First-principles data

[PBEsol] Ge6 S1 Se3 Te2 [P1, #1], neutral interstitial S, 36 atoms/cell: displacement d_max of the most displaced host atom = 1.144 Å
[LDA] Sc4FeCoSi2Ge2 [Cm]: V/N = 15.6 Å³ per atom
[HSE06] Al1 Ca2 Cu4 Zn3 [P-4m2, #115], neutral Ca vacancy defect, 30 atoms/cell: average DOS within approximately ±0.4 eV of the Fermi level = 0.350 states/eV per atom
[LDA] Ti2MnTe6 [C2/m], sheet, 2 layers: average DOS within approximately ±0.2 eV of the Fermi level = 0.483 states/eV per atom, spin polarization ratio near the Fermi energy = 21.61 %, maximum spin magnetic moment on a single atom = 3.502 μ_B
[PET-OMat-S (machine-learned potential)] Fe1 Nb1 Ti2 [Cmmm, #65]: Voigt–Reuss–Hill shear modulus = 56.24 GPa, VRH Young's modulus = 150.1 GPa, ν_VRH = 0.335, aggregate compressional wave velocity V_P = 5.847 km s⁻¹, shear sound speed (polycrystalline) = 2.914 km s⁻¹, elastic Debye temperature θ_D = 391.9 K
[HSE06] dialuminum trisulfide (Al2S3) [C2/m, #12], (100)-oriented surface, film 7.4 angstroms in thickness: electron affinity (EA) = 4.20 eV
[PBEsol] Nb1 Rh1 Ta1 Ti1 [P4mm, #99] (remark: without LO-TO splitting): ω_max(Γ) = 274 cm^-1
[r2SCAN] Ba2 Ge3 Ni1 Pt4 [P-4m2, #115], neutral Pt vacancy defect (site 2 of 3), 30 atoms/cell: mean radial shift ⟨Δr⟩ of the defect's first neighbours (negative if inward) = 0.050 Å, displacement d_max of the most displaced host atom = 0.198 Å
[r2SCAN] Al1 Ga1 O16 P4 Sr2 [C2/m, #12]: D_calc = 3.606 g cm⁻³, mean nearest-neighbour (NN) spacing = 1.644 Å, lattice parameter a = 16.31 Å, b-axis lattice constant = 5.132 Å, lattice constant c = 7.993 Å, cell angle beta (conventional cell) = 116.2 deg
[BEEF-vdW] Ag12 Ga3 Sn1 [P4/mmm, #123], neutral Ag vacancy defect (site 2 of 5), 32-atom cell, μ_i = μ_i(pure element) (remark: doubtful: it includes the strain energy of another functional's geometry): E_form = 0.27 eV
[r²SCAN+D3(BJ)] In1 N2 Sc1 [C2/c, #15], C substitutional on N (next to 3 In and 3 Sc), site fraction 1/16: substitution energy E_sub = 3.73 eV
[PBEsol] Lu1 O8 Sc1 V2 [I-4, #82]: alloy formation enthalpy from the I41/a parent compounds ScVO4 and LuVO4 = 6.024 meV per atom
[HSE06] Al6 Ta1 Ti5 [Cmmm, #65], Zr substitutional on Ti (next to 8 Al, 1 Ta and 3 Ti), site fraction 1/15: substitution energy E_sub = 0.10 eV
[BEEF-vdW] AuCu3 [P63/mmc]: average DOS within approximately ±0.4 eV of the Fermi level = 0.316 states/eV per atom
[HSE06] Ag2 Ba1 In2(100) surface [P4/nmm, #129], film 4.8 angstroms in thickness: calculated band gap = 0.00 eV
[rMS-RPBEl] Cu1 Ni1 Rh1 Ta1 [I-4m2, #119]: average DOS within approximately ±0.2 eV of the Fermi level = 0.455 states/eV per atom, avg. Fermi velocity v_F = 4.756 10⁵ m/s
[HSE06+D3(BJ)] Se1 Te1 W1 [C2/m, #12], two-dimensional crystal, 2L: calculated band gap = 0.00 eV
[LDA] Al1 Cr1 S4 Zn1 [Imma, #74]: maximum spin magnetic moment on a single atom = 2.818 μ_B
[SevenNet-l3i5 (machine-learned potential)] As5 Sb3 Sc6 Y2 [Imm2, #44]: Voigt–Reuss–Hill shear modulus = 33.21 GPa, VRH Young's modulus = 86.21 GPa, highest zone-center phonon frequency of the computed cell = 254.6 cm^-1, alloy formation enthalpy from the Cmmm parent compounds YSc3Sb4 and YSc3As4 = 57.19 meV per atom, ν_VRH = 0.298, aggregate compressional wave velocity V_P = 4.709 km s⁻¹
[rev-vdW-DF2] Ge5 Mo1 Si5 W4 [Cm, #8]: average DOS within approximately ±0.4 eV of the Fermi level = 0.193 states/eV per atom
[PBEsol] cubic boron monophosphide: V/N = 11.6 Å³ per atom [measured: volume = 11.77 Å³/atom (diffraction)]
[MGGAC] Al1 Cu1 Nb1 Ni1(110) surface [F-43m, #216], film 6.3 angstroms in thickness: work function φ = 4.67 eV
[r2SCAN] Co3 Mn1 Se4 [P-43m, #215], neutral Mn vacancy defect, 32 atoms/cell: mean radial shift ⟨Δr⟩ of the defect's first neighbours (negative if inward) = -0.086 Å, displacement d_max of the most displaced host atom = 0.101 Å
[r²SCAN+rVV10] MgZn2WN4 [I-42m], Au substituting for Mg, 1 in 5: total spin moment m_s of the cell = 1 μ_B, maximum spin magnetic moment on a single atom = 0.306 μ_B
[HSE06] SnGe5Si8 [Imm2], P substituting for Ge (site 3 of 5), 1 in 10 (remark: doubtful: the k-mesh, or the interpolation on it, may be too coarse): calculated largest spacing between adjacent energy levels near the Fermi level = 0.685 eV
[r2SCAN] N5 Ta4 [I4/m, #87]: lattice parameter a = 6.861 Å, lattice constant c = 4.269 Å, D_calc = 13.12 g cm⁻³, mean nearest-neighbour (NN) spacing = 2.104 Å, minimum interatomic distance = 2.073 Å [measured: a = 6.84, c = 4.241 Å (tetragonal)]
[PBEsol] Ba1 Pd1 Sn1 [P213, #198], neutral H interstitial, 24 atoms/cell: average DOS within approximately ±0.4 eV of the Fermi level = 0.406 states/eV per atom
[r2SCAN] Cl4 Cr1 Li2 [C2/c, #15], neutral Li vacancy defect (6-fold site), 28-atom cell, μ_i = μ_i(pure element) (remark: not the ground state): E_form = 2.70 eV
[r2SCAN] Rb2NaIrBr6 [P-3m1], (10-10) surface, 19.1 Å film: electron affinity (EA) = 3.05 eV
[LDA] Cu2 Se2 Si1 Te2 Zn1 [C2, #5], Sb substitutional on Si, site fraction 1/4 (remark: doubtful: it includes the strain energy of another functional's geometry): substitution energy E_sub = 1.06 eV
[PET-OMat-S (machine-learned potential)] orthorhombic calcium titanium trioxide [Pnma, #62], In substitutional on Ca, site fraction 1/8: substitution energy E_sub = 4.52 eV
[PBEsol] Co2 Lu1 Mg3 Y3 [Pm, #6]: V/N = 22.7 Å³ per atom